Simulation summary

HfAuGa [P-6m2]
functional: PBE
volume: 18 Å^3/atom

ordered W0.5Mo0.5 [Ama2], uniaxially strained by +1.2% along [010]
functional: PET-OMat-S (machine-learned potential)
volume: 16 Å^3/atom

ScBN2 [P3m1]
functional: PBE
volume: 10 Å^3/atom

CuAl2-type Zr2Ni
functional: PBE
volume: 18 Å^3/atom
lab value: volume 18.47 Å³/atom (diffraction)

In [I-43d]
functional: LDA
volume: 25 Å^3/atom
lab value: In (I4/mmm): volume 26.02 Å³/atom (diffraction)

HgBr2 (mercury dibromide) [P4_2/nmc], biaxially strained by -2% in the (001) plane
functional: r2SCAN+D3(BJ)
volume: 33 Å^3/atom
lab value: unstrained HgBr2 (Cmc21): volume 32.73 Å³/atom (diffraction)

Ga3Sb2P5 [R3m]
functional: PBE
volume: 22 Å^3/atom

Fe2Co2Pd [I4mm], biaxially strained by +1.5% in the (100) plane
functional: PET-OMat-S (machine-learned potential)
volume: 12 Å^3/atom

Tl2SnPbI6 [P4/m]
functional: PBE
volume: 46 Å^3/atom

4H-strontium manganese trioxide [P6_3/mmc]
functional: PBE
remark: not the ground state
volume: 12 Å^3/atom
lab value: volume 11.64 Å³/atom (diffraction)

rocksalt columbium carbide [Fm-3m]
functional: revPBE
volume: 11 Å^3/atom
lab value: volume 11.16 Å³/atom (diffraction)

Al2NP [P3m1], -2.4% uniaxial strain along [1-100]
functional: PET-OMAD-S (machine-learned potential)
volume: 15 Å^3/atom

SnCSi14 [P-42m]
functional: GFN1-xTB (tight binding)
volume: 21 Å^3/atom

Na6TiCr2F18 [P321]
functional: PBE+U
volume: 14 Å^3/atom

K2CuBiBr6 [Fm-3m], external pressure of 4 GPa
functional: PBE
volume: 30 Å^3/atom

MnFeNi2 [P4/mmm]
functional: MEAM (force field)
volume: 12 Å^3/atom

BiSbO4 (bismuth antimonate) [P-4m2], external pressure of 12 GPa
functional: MACE-MPA-0 (machine-learned potential)
remark: doubtful
volume: 12 Å^3/atom
lab value: BiSbO4 (C2/c) at ambient pressure: volume 12.86 Å³/atom (293 K, diffraction)

La3AlC [Pm-3m]
functional: PBEsol
volume: 27 Å^3/atom

CsPtFeF5 [Imma]
functional: PBE+U
volume: 18 Å^3/atom

wurtzite cadmium(II) selenide, uniaxially strained by -1.5% along [11-20]
functional: Stillinger-Weber (force field)
volume: 27 Å^3/atom
lab value: unstrained CdSe (P63mc): volume 28.05 Å³/atom (diffraction)

Ge4SSe2Te [Cm]
functional: PBEsol
volume: 22 Å^3/atom

ordered AlTe0.5Se0.25S0.25 [P3m1], external pressure of 2 GPa
functional: PET-OMat-S+D3(BJ) (machine-learned potential)
volume: 25 Å^3/atom

YSc2Cr9 [R-3m]
functional: PBE
volume: 15 Å^3/atom

hexagonal cadmium(II) telluride
functional: PET-OMat-S (machine-learned potential)
volume: 36 Å^3/atom
lab value: CdTe (F-43m): volume 34.01 Å³/atom (diffraction)

Cu2O (red copper oxide) [Pn-3m]
functional: r2SCAN
volume: 13 Å^3/atom
lab value: volume 12.97 Å³/atom (diffraction)

GaIn2BN4 [Cm], at 4 GPa
functional: GFN1-xTB (tight binding)
volume: 13 Å^3/atom

Rb2YTe2F [Cmmm]
functional: PBEsol
volume: 32 Å^3/atom

Hf3SnO8 [Amm2]
functional: r2SCAN
volume: 11 Å^3/atom

NiAs-type titanium monosulphide
functional: PBEsol
volume: 14 Å^3/atom
lab value: volume 15.18 Å³/atom (diffraction)

VFeC [P3m1], uniaxially strained by +0.8% along [0001]
functional: MACE-MPA-0 (machine-learned potential)
volume: 10 Å^3/atom

CoPtNi2Al4 [I4/mmm]
functional: EAM (force field)
volume: 13 Å^3/atom

rocksalt cadmium monosulfide
functional: LDA
volume: 20 Å^3/atom
lab value: CdS (F-43m): volume 24.81 Å³/atom (diffraction)